We ran PET-OMAD-S (machine-learned potential) on WC-type niobium nitride and found that its atomic volume is 11 Å^3/atom. When it is measured, the volume is 10.44 Å³/atom (diffraction).
We ran DFT-PBEsol on rhombohedral PbSnSTe [R3m, no. 160] and found that its cell length a is 4.300 angstrom, its c-axis length is 20.98 angstrom, its mass density is 7.199 g/cm^3 and its nearest-neighbor distance averaged over all atoms is 2.968 angstrom.
When triclinic Ge2BiSbTe5 [P1, no. 1] (P1 order with 67% unlike pairs) is calculated with DFT-PBE, the mass density is 6.261 g/cm^3, the nearest-neighbor distance averaged over all atoms is 2.864 angstrom, the cell length a is 7.532 angstrom, the lattice parameter b is 7.702 angstrom and the c-axis length is 11.44 angstrom.
When HfSSe [R3m] (-1% uniaxial strain along [1-100]) is calculated with PET-MAD-S 1.6 (machine-learned potential), the atomic volume is 24 Å^3/atom.
When monoclinic GaInO3 [Cm, no. 8] is calculated with MACE-MPA-0+D3(BJ) (machine-learned potential), the atomic volume is 12 Å^3/atom. As measured, GaInO3 (P63/mmc) has a volume of 11.42 Å³/atom (diffraction).
When a 2D form of SnSiS2Se2 is calculated with r²SCAN+D3(BJ), the calculated bandgap is 0.6 eV.
When tetragonal LaIrSi3 [I4mm, no. 107] (-2% biaxial strain in the (001) plane) is calculated with PET-OMat-S (machine-learned potential), the atomic volume is 18 Å^3/atom. As measured, unstrained LaIrSi3 (I4mm) has a volume of 17.99 Å³/atom (diffraction).
We ran SevenNet-0 (machine-learned potential) on hexagonal silicon pyrophosphate (SiP2O7) [P6_3/m, no. 176] and found that its atomic volume is 12 Å^3/atom. In the lab, SiP2O7 (P21/c) shows a volume of 11.01 Å³/atom (diffraction).
We ran LAK on tetragonal MgSn3O4 [P4mm, no. 99] and found that its electron effective mass is 0.49 m_e.
We ran DFT-PBE on cubic manganese (Mn) [Im-3m, no. 229] (remark: not the ground state) and found that its mass density is 8.356 g/cm^3, its nearest-neighbor distance averaged over all atoms is 2.421 angstrom, its cell length a is 2.795 angstrom and its average of the 8 shortest interatomic distances from the Mn site is 2.421 angstrom. Measurements on Mn (α, I-43m) find a density of 7.43 g/cm³ (298 K).
When cubic GeSi7 [P-43m, no. 215] is calculated with DFT-PBE (remark: doubtful: it includes the strain energy of another functional's geometry), the E_f is 0.0 eV/atom.
When hexagonal cadmium selenide is calculated with DFT (LDA), the lowest Γ-point phonon frequency excluding acoustic modes (imaginary reported as negative) is 33.32 1/cm.
When tetragonal La2ScAlS6 [P4/mmm, no. 123] is calculated with mBJ (remark: doubtful), the reciprocal of the direction-averaged inverse hole effective mass is 0.695 m_e.
When orthorhombic Nb4CP3 [Pmmm, no. 47] is calculated with DFT-PBEsol, the E_f is -0.6 eV/atom.
When SiSn [F-43m] is calculated with GFN1-xTB (tight binding) (remark: without LO-TO splitting), the top zone-centre optical mode is 361 1/cm.
We ran PET-OMat-S (machine-learned potential) on monoclinic PtNiGeSi [Pm, no. 6] (+2% biaxial strain in the (100) plane, other dimensions held) and found that its total energy per atom referenced to zero strain is 10.64 meV atom⁻¹ and its mean in-plane stress (negative in compression) is 5.593 GPa.
When orthorhombic Si2CO6 [C222, no. 21] is calculated with HSE06@PBE, the calculated minimum vertical band gap is 7.965 eV.
When orthorhombic ScPb2NbO6 [Pmm2, no. 25] (+0.8% uniaxial strain along [010]) is calculated with DFT (LDA), the atomic volume is 13 Å^3/atom.
When wurtzite indium phosphide is calculated with DFT-PBE, the calculated bandgap is 0.5 eV. In experiments on InP (P63mc), the band gap is 1.42 eV (nanostructure, 300 K, photoluminescence).
When double perovskite Cs2AgSbCl6 [Fm-3m] is calculated with PBE0@PBE, the calculated bandgap is 3.1 eV.
When orthorhombic Na2LiCr4O8 [Pmmn, no. 59] is calculated with DFT-r2SCAN, the maximum local spin moment is 2.750 Bohr magnetons.
We ran DFT-r2SCAN on Sr2HfTiO6 [Pmm2] (+3% biaxial strain in the (001) plane, other dimensions held) (remark: doubtful) and found that its reciprocal of the direction-averaged inverse hole effective mass is 1.504 m_e.
When ScGa2AlN4 [P-42m] (at 12 GPa) is calculated with mBJ, the calculated bandgap is 4.1 eV.
When orthorhombic Sn2SeTe [Amm2, no. 38] (-1.5% biaxial strain in the (001) plane) is calculated with DFT (LDA), the atomic volume is 27 Å^3/atom.
When cubic Fe3AlB [Pm-3m, no. 221] is calculated with DFT-PBEsol, the atomic volume is 11 Å^3/atom.
When orthorhombic Ba2TiPbO6 [Amm2, no. 38] is calculated with DFT-r2SCAN, the cell length a is 8.176 angstrom, the lattice parameter b is 5.951 angstrom, the c-axis length is 6.009 angstrom, the mass density is 7.109 g/cm^3, the nearest-neighbor distance averaged over all atoms is 2.136 angstrom and the shortest Ti–neighbor distance in the first coordination shell is 1.841 angstrom.
When rhombohedral MgGd3Co8 [R3m, no. 160] is calculated with PBE+U, the E_f is -0.1 eV/atom.
We ran DFT-PBEsol on monoclinic Y2HfTiO7 [Cm, no. 8] (-0.5% biaxial strain in the (100) plane) and found that its maximum first-shell Hf–neighbour separation r_max is 1.988 angstrom and its relative change in the (100) interplanar spacing is 0.501 %.
When hexagonal boron phosphide (BP) [P6_3mc, no. 186] (at 10 GPa) is calculated with DFT-PBE, the atomic volume is 11 Å^3/atom. When BP (F-43m) at ambient pressure is measured, the volume is 11.68 Å³/atom (diffraction).
We ran EAM (force field) on monoclinic TaWMo6 [Pm, no. 6] and found that its atomic volume is 16 Å^3/atom.
We ran vdW-DF-cx on orthorhombic Mg3Zn4S3Se4 [Imm2, no. 44] (-3% biaxial strain in the (001) plane) and found that its electron effective mass is 0.16 m_e.
We ran DFT (LDA) on orthorhombic NaLuHf2O6 [Pmm2, no. 25] and found that its calculated minimum vertical band gap is 3.452 eV.